Benchmark for NaPF6·H2O (Pnna)

Volume. Calculations give 11.25 Å³/atom with r²SCAN. Measurements give 11.48 Å³/atom (100 K, diffraction).